DFT results

- Na2Pt (P63/mmc, hexagonal), ε_biax = +1.5% in the (10-10) plane, all other strains zero: MACE-MPA-0 (machine-learned potential) lowest zone-center optical phonon frequency (negative if imaginary) -29.22 cm⁻¹
- TaWCr2P4 (Amm2, orthorhombic), at 6 gigapascals: SevenNet-0 (machine-learned potential) (remark: doubtful: it relaxed to a cell whose proportions differ from the given one's by over 8%) volume 13 Å3/atom
- PbCl2, 2D form, biaxial in-plane strain ε = +3%: PBE ionisation energy 7.4 eV
- PtNiTe2 (R3m, rhombohedral), biaxial ε∥ = +1.5%, (0001) plane: PBE+D3(BJ) N(E) within ~0.2 eV of EF 0.530 states/eV per atom, average Fermi velocity 6.875 10⁵ m/s, strain-induced change in total energy 4.585 meV atom⁻¹, half-trace of the in-plane stress tensor (compression negative) 2.393 GPa
- rhombohedral AgBiSe2 (R-3m, rhombohedral): r2SCAN formation energy from the elements -0.3 eV/atom [experiment: AgBiSe2 (P-3m1): formation enthalpy -94.1 kJ/mol (298 K, EMF)]
- CoNi2Si6 (Immm, orthorhombic), at 2.5 gigapascals: r2SCAN N(E) within ~0.2 eV of EF 0.119 states/eV per atom
- NaInRe2O8 (I-4, tetragonal): SevenNet-l3i5 (machine-learned potential) lowest zone-center optical phonon frequency (negative if imaginary) -29.84 cm⁻¹
- cubic LaAlO3 (Pm-3m, cubic), biaxial ε∥ = -0.75%, (001) plane: PBEsol volume 11 Å3/atom [experiment: unstrained LaAlO3 (Pm-3m): volume 11.08 Å³/atom (diffraction)]
- TiNb7N8 (Pmmm, orthorhombic): PBE N(E) within ~0.4 eV of EF 0.469 states/eV per atom
- Ge2SiN4 (Cc, monoclinic), biaxial ε∥ = +3%, (100) plane: PBEsol volume 11 Å3/atom
- α-Ga2O3 (R-3c): PET-MAD-S 1.6 (machine-learned potential) volume 10 Å3/atom [experiment: Ga2O3 (C2/m): volume 10.44 Å³/atom (273 K, diffraction)]
- ordered TiSe1.5Te0.5 (P3m1, trigonal), lattice parameters set to Mo2Se3Te values: PBE+rVV10L electronic DOS g(EF) 0.664 states/eV per atom
- FeI2, 2D form, biaxial in-plane strain ε = -2.4%: PBE nearest-neighbor distance averaged over all atoms 2.805 Å, out-of-plane distance between the outermost atoms 3.297 Å, shortest I–neighbor distance in the first coordination shell 2.805 Å, longest center-to-vertex distance in the I coordination polyhedron 2.805 Å
- Li2MnCoAs2 (P-4m2, tetragonal), uniaxial [100] strain of +0.8%: MACE-MPA-0 (machine-learned potential) strain-induced change in total energy 0.272 meV atom⁻¹, σ (uniaxial, tension positive) 0.730 GPa
- ordered Sn0.5Ge0.5 (I-4m2, tetragonal): PBE electronic DOS g(EF) 0.459 states/eV per atom, average Fermi velocity 12.12 10⁵ m/s
- h-BN (P63/mmc, hexagonal), under uniaxial strain of +3% in the [0001] direction, other dimensions fixed: LDA calculated electronic band gap 3.6 eV [experiment: unstrained BN (hexagonal, P63/mmc): band gap 6.4 eV (approximate)]